HSE06 run on Ti2MoVN4 [P3m1] finished: calculated band gap = 0.00 eV
HSE06+D3 run on bismuth tellurium bromide (BiTeBr) [P2₁/m, No. 11] finished: calculated band gap = 1.78 eV [lab value: BiTeBr (P3m1): band gap 0.62 eV]
DD-RSH-CAM run on CsRbTlInO₄ [P2/m, No. 10] finished: calculated band gap = 3.42 eV
HSE06 run on rock salt calcium monotelluride, +4.5% biaxial strain in (110), no Poisson relaxation finished: calculated band gap = 2.43 eV [lab value: unstrained CaTe (Fm-3m): optical gap 4.1 eV]
r²SCAN run on CaNb₂Pt₂ [I4/mmm, No. 139] finished: calculated band gap = 0.00 eV
r²SCAN run on Ti2Ge3C5 [P3m1], on the lattice of Ti2Si3C5 finished: calculated band gap = 1.12 eV
B1WC run on GaIn4As3Sb2 [R3m] finished: calculated band gap = 0.00 eV
HSE06 run on CdHg2Se2Te [Imm2] finished: calculated band gap = 0.26 eV
r2SCAN+rVV10 run on Sn₇PbO₁₂ [P1, No. 1] finished: calculated band gap = 0.66 eV
SCAN run on ZrIrAs [F-43m, No. 216], with the lattice vectors of TiIrAs finished: calculated band gap = 1.34 eV
r²SCAN run on palmierite-type Ba₃Nb₂O₈, -3% biaxial strain in (10-10), no Poisson relaxation finished: calculated band gap = 5.28 eV
HSE06 run on Ba₂RuBO₆ [Fm-3m, No. 225] (remark: not the ground state) finished: calculated band gap = 1.55 eV